Task: estimate the DFT (r2SCAN) result for Ga₄Al₂In₂As₅N₃ (space group Pm).
Answer: mean atomic volume 18.8 A^3/atom

Q: What does MACE-MPA-0 (machine-learned potential) give for HfTiGe2Si2 (space group C2)?
A: The mean atomic volume is 16.0 A^3/atom.

Q: What does MACE-MPA-0 (machine-learned potential) give for GeO₂ (space group Pa3̄)?
A: The mean atomic volume is 9.0 A^3/atom.
When GeO2 (P42/mnm) is measured, the volume is 9.21 Å³/atom (diffraction).

Q: What does DFT-PBE give for Ta5W3 (space group Im-3m)?
A: The mean atomic volume is 17.4 A^3/atom.

Task: estimate the DFT-PBE result for SnS₂ (space group Fd3̄m).
Answer: mean atomic volume 24.4 A^3/atom

Task: estimate the CHGNet 0.3.0 (machine-learned potential) result for fcc Co.
Answer: mean atomic volume 10.8 A^3/atom
Measurements on it find a volume of 11.17 Å³/atom (diffraction).

Task: estimate the PET-OMAD-S (machine-learned potential) result for cubic SrSi₂.
Answer: mean atomic volume 22.8 A^3/atom
As measured, SrSi2 (P4332) has a volume of 23.26 Å³/atom (diffraction).

Task: estimate the PBE+D3(BJ) result for ordered WS₁.₅Se₀.₅ (space group Pmn2₁).
Answer: mean atomic volume 18.0 A^3/atom

Q: What does DFT-PBEsol give for CaSrGe (space group Pnma)?
A: The mean atomic volume is 29.8 A^3/atom.
As measured, it has a volume of 30.77 Å³/atom (diffraction).

Task: estimate the DFT (r2SCAN) result for moganite (SiO2) (space group C2/c).
Answer: mean atomic volume 12.6 A^3/atom
When it is measured, the volume is 12.67 Å³/atom (298 K, diffraction).

Task: estimate the DFT-PBEsol result for TaVCN (space group Cm).
Answer: mean atomic volume 9.9 A^3/atom

Q: What does PET-OMat-S (machine-learned potential) give for Al2B2PN3 (space group P3m1)?
A: The mean atomic volume is 10.0 A^3/atom.